formula & symmetry & case & lab value & functional & remark & result \\
\hline
BaPbSn2O6 & P4/mmm & - & - & PBE+U & - & mean electron effective mass 0.21 m_e \\
V6SiAs & Pm-3 & - & - & PBEsol & doubtful: it includes the strain energy of another functional's geometry & formation energy -0.51 eV/atom \\
La2NiSiO6 & P4/mmm & - & - & r2SCAN & not the ground state & net magnetic moment 0.17 μB/atom \\
ZrRuCoSi2 & I-4m2 & - & - & PBE & - & volume 14.7 Å³/atom \\
Cd2As3I & C2/c & under biaxial strain of +4.5% in the (001) plane & - & r2SCAN+D3(BJ)-ATM & - & computed band gap 0.85 eV \\
Sb6SeTe8 & Cm & +2.4% shear deformation between [010] and [001] & - & vdW-DF-C09 & doubtful: the gap is so narrow that the bands may be crossed or inverted & computed smallest direct gap 0.098 eV \\
InB3N4 & P-43m & - & - & PBE & doubtful & hole mass (harmonic mean over directions) 0.968 m_e \\
NiAs-type FeTe & - & - & - & rSCAN & - & net magnetic moment 1.17 μB/atom \\
NbMo3 & P-1 & - & - & PBEsol & - & volume 15.8 Å³/atom \\
Fe2Pt3Ni3 & P4mm & - & - & PBEsol & - & formation energy -0.14 eV/atom \\
CoSn2 & I4/mcm & - & volume 18.42 Å³/atom (diffraction) & PBEsol & - & volume 17.7 Å³/atom \\
HfSnSe4 & Cmmm & - & - & LAK & - & density of states within about 0.2 eV of the Fermi level 0.104 states/eV per atom \\